With hybrid DFT (HSE06), we obtain for ScNb2Si in P4/mmm (remark: doubtful: the cell is unstable against strain in DFT) a c11 of 152.8 GPa, a c12 of 197.1 GPa, a c13 of 89.23 GPa, a c33 of 234.6 GPa and a c44 of 68.42 GPa.
With GFN1-xTB (tight binding), we obtain for wurtzite BP (+1.5% biaxial strain in the (10-10) plane, other dimensions held) a strain energy of 7.009 meV per atom and an average in-plane normal stress (+ tensile, − compressive) of 6.037 GPa.
With hybrid DFT (HSE06), we obtain for SrAg5 in F-43m a volume per atom of 21.6 Å³ per atom. In experiments on SrAg5 (P6/mmm), the volume is 21.29 Å³/atom (diffraction).
Calculations on τ-MnAl in P4/mmm with SCAN yield a volume per atom of 13.2 Å³ per atom.